Simulation summary

Compound & Symmetry & Case & Theory & Calculated smallest direct gap [eV] & expt. \\
\hline
monoclinic silver(I) carbonate & - & uniaxially strained by -0.75% along [100] & r2SCAN meta-GGA & 1.532 & - \\
GaGeNaO₄ & I4̄, no. 82 & - & DD-RSH-CAM & 7.554 & - \\
AgC₂Na & P4₂/mmc, no. 131 & - & HSE06 hybrid DFT & 3.244 & - \\
C₅FeSe₅ & C2/c, no. 15 & +1% equibiaxial strain in (100) & MS-PBEl & 1.855 & - \\
silicon dioxide (SiO₂) & P6₃22, no. 182 & uniaxially strained by -2.4% along [0001] & RS-DDH & 9.965 & unstrained SiO2 (P42/mnm): optical gap = 8.75 eV (single crystal, 290 K, optical absorption threshold) \\
BaO₁₂Sr₃Ti₄ & Amm2, no. 38 & - & LAK & 2.455 & Ba0.25Sr0.75TiO3 (alloy, Pm-3m): band gap = 3.4 eV (film, UV-vis spectrophotometry) \\
KLiPTl & R3m, no. 160 & - & CAM-B3LYP & 3.650 & - \\
BrGaO₃Pb₂ & P4/nmm, no. 129 & at a pressure of 9 GPa & vdW-DF2 & 2.001 & - \\
Al₂Mg₃P₄ & C2/c, no. 15 & at a pressure of 1.5 GPa & DFT (PBEsol) & 1.411 & - \\
C₄₆H₂₆Br₆N₈O₁₂ & P1̄, no. 2 & at a pressure of 1.5 GPa & DFT-LDA & 1.238 & - \\
Ag₂Bi₂O₂SSe & P4mm, no. 99 & - & DFT-LDA & 0.652 & - \\
S₄SnZr & C2/m, no. 12 & cell parameters taken from ZrTiS₄ & HSE06+D3(BJ) & 1.692 & - \\